Simulation summary

LDA gives In2SeS [R3m] a C13 of 16.61 GPa, a C33 of 36.68 GPa and a C44 of 10.97 GPa.

PBEsol predicts that HgZnSe2 [P63mc] has a Hill-averaged shear modulus GH of 19.15 GPa, a VRH Young's modulus of 51.58 GPa, a C11 of 78.91 GPa, a C12 of 44.27 GPa, a C13 of 39.75 GPa and a C33 of 101.0 GPa.

rev-vdW-DF2 predicts that As1 O6 Pb2 Ta1 [Pmm2, #25] has a density of 8.700 g cm⁻³, a mean nearest-neighbor separation of 2.015 Å, a lattice parameter along the a axis of 4.056 Å, a cell length b of 8.259 Å, a cell parameter along the c axis of 4.366 Å and a ⟨d⟩ from the As site to its 5 NNs of 2.081 Å.

PET-MAD-S 1.6+D3(BJ) (machine-learned potential) gives La1 Na1 O6 Zr2 [I-42m, #121] (-1% biaxial strain in the (001) plane) an E(ε) − E(0) of 2.526 meV atom⁻¹ and a half-trace of the in-plane stress tensor (compression negative) of -3.090 GPa.

PBE predicts that Sr2TaSnO6 [P4/mmm] has a mean atomic volume of 14.3 Å³ per atom.

PBEsol gives Ni1 Pd1 [P-6m2, #187] an E_form of 0.10 eV atom⁻¹.

PBE predicts that ordered Ta1.5Nb1.5C2N [Pm, #6] (+3% uniaxial strain along [001]) has a mean atomic volume of 12.2 Å³ per atom.

r²SCAN predicts that Co2NiZn7O10 [P3m1] has a magnetic moment per atom of 0.10 Bohr magnetons per atom.

GFN1-xTB (tight binding) gives Al3 As1 Ga3 P5 [P3m1, #156] (-0.5% biaxial strain in the (0001) plane) an E(ε) − E(0) of 0.483 meV atom⁻¹ and a half-trace of the in-plane stress tensor (compression negative) of -0.744 GPa.

r²SCAN predicts that Cd2MgWO6 [I4/m] (on the lattice of Sr2MgWO6) has a CBM effective mass of 0.32 m_e.

LDA gives Ga2 Hf1 [P6/mmm, #191] (remark: doubtful: it relaxed to a cell whose proportions differ from the given one's by over 8%) a mean atomic volume of 16.4 Å³ per atom. When Ga2 Hf1 (I41/amd) is measured, the volume is 17.36 Å³/atom (diffraction).

PBEsol predicts that Ag1 Au1 O8 Re2 [I-4, #82] has a mean atomic volume of 13.6 Å³ per atom.

PBEsol gives Nb2 O12 Si3 Zr1 [P1, #1] a mh* (harmonic average over directions) of 2.911 m_e.

PBEsol gives spinel zinc gallate [Fd-3m, #227] a mean atomic volume of 10.4 Å³ per atom.

PBE predicts that HfWTe8 [P422] (-2.25% biaxial strain in the (001) plane) has a lattice parameter along the a axis of 6.457 Å, a cell parameter along the c axis of 7.050 Å, a density of 7.814 g cm⁻³, a mean nearest-neighbor separation of 2.860 Å, a minimum distance from W to its nearest neighbors of 2.849 Å and a distance from tungsten to the furthest atom in its first coordination sphere of 2.849 Å.

r2SCAN+D3(BJ) gives Mo2SSe2Te [P21/m] (+2.4% biaxial strain in the (001) plane) a lattice parameter along the a axis of 5.876 Å, a cell length b of 3.406 Å, a cell parameter along the c axis of 13.32 Å, a density of 6.353 g cm⁻³, a mean nearest-neighbor separation of 2.508 Å and a minimum distance from Te to its nearest neighbors of 2.724 Å.

revTPSS predicts that rock salt terbium nitride (+1.6% uniaxial strain along [111]) has an average electron speed at the Fermi level of 1.394 10⁵ m/s and a maximum spin magnetic moment on a single atom of 5.796 Bohr magnetons. Measurements on unstrained TbN (rock salt, Fm-3m) find an ordered moment of 7 μB (for Tb).

HSE06 predicts that Ga1 Ge2 S5 Sb1 [P3m1, #156] has a calculated min. direct gap of 0.838 eV.

PET-OMat-S (machine-learned potential) gives Fe2Ni [P-3m1] (-2% biaxial strain in the (0001) plane) an E(ε) − E(0) of 9.763 meV atom⁻¹ and a half-trace of the in-plane stress tensor (compression negative) of -7.005 GPa.

PBE gives Hf2 Ni2 Sn1 [P4/mbm, #127] (-0.5% uniaxial strain along [001]) a lattice parameter along the a axis of 7.094 Å, a cell parameter along the c axis of 3.371 Å, a density of 11.61 g cm⁻³, a mean nearest-neighbor separation of 2.643 Å, a minimum distance from Ni to its nearest neighbors of 2.523 Å and a distance from nickel to the furthest atom in its first coordination sphere of 2.801 Å.

PBEsol gives gallium-I (-4.5% biaxial strain in the (001) plane, other dimensions held) (remark: without LO-TO splitting) a top zone-centre optical mode of 274 cm-1. Experimentally, unstrained Ga (Cmce) has a highest zone-centre phonon of 246 cm⁻¹ (Raman scattering).

PBEsol gives Sc2YAlN4 [P4/mmm] (remark: doubtful) a lowest optical phonon frequency at Γ (imaginary shown as negative) of -188.0 cm-1.

PBE gives face-centered cubic copper (remark: doubtful) a C11 of 174.5 GPa, a polycrystalline Poisson's ratio ν (Hill average) of 0.338 and a polycrystalline longitudinal sound velocity of 4.847 km s⁻¹. Experimentally, Cu (Fm-3m) has a C11 of 170 GPa (fcc), a Poisson's ratio of 0.34 (fcc, 298 K) and a longitudinal speed of sound of 4.7 km/s (polycrystal, 293 K).

PBEsol gives Hf1 Pt4 Si3 [Pm, #6] a mean atomic volume of 16.0 Å³ per atom.

PBE gives Nb4CN3 [Imm2] a density of states N(E) averaged over approximately EF ± 0.2 eV of 0.383 states/eV per atom.

PET-OMat-S (machine-learned potential) gives ordered AgAl0.5In0.5Te2 [I-4, #82] an E_form of -0.34 eV atom⁻¹.

r2SCAN+D4 predicts that aluminum [Fm-3m, #225] (at 4.5 GPa) has a density of states N(E) averaged over approximately EF ± 0.2 eV of 0.326 states/eV per atom and an average electron speed at the Fermi level of 15.58 10⁵ m/s.

LDA predicts that Al3 As1 N1 P1 [P3m1, #156] (-1.6% biaxial strain in the (0001) plane) has a mean atomic volume of 16.8 Å³ per atom.

rev-vdW-DF2 predicts that CdGe2SnTe5 [P3m1] (on the lattice of CuGe2SnTe5) has a mean nearest-neighbor separation of 2.898 Å and a ⟨d⟩ from the Cd site to its 6 NNs of 2.946 Å.

PBE predicts that ordered PbHf0.5Ti0.5O3 [Pmm2, #25] (+1.6% biaxial strain in the (001) plane) has a mean atomic volume of 14.1 Å³ per atom.

PBE predicts that Ge1 Ni3 Si3 Ti1 [Pm, #6] (+1.5% biaxial strain in the (001) plane) has a lattice parameter along the a axis of 5.773 Å, a cell length b of 3.091 Å, a cell parameter along the c axis of 6.157 Å, a density of 5.758 g cm⁻³, a mean nearest-neighbor separation of 2.379 Å and a minimum distance from Ge to its nearest neighbors of 2.377 Å.

PBEsol gives Ba1 I1 N1 Sr1 [R3m, #160] a lowest optical phonon frequency at Γ (imaginary shown as negative) of 57.24 cm-1.